Cs3Cr2I9 (R-3c): theory against experiment

Volume. Calculations give 40.12 Å³/atom with r2SCAN+U+rVV10. Measurements give 42.49 Å³/atom (diffraction).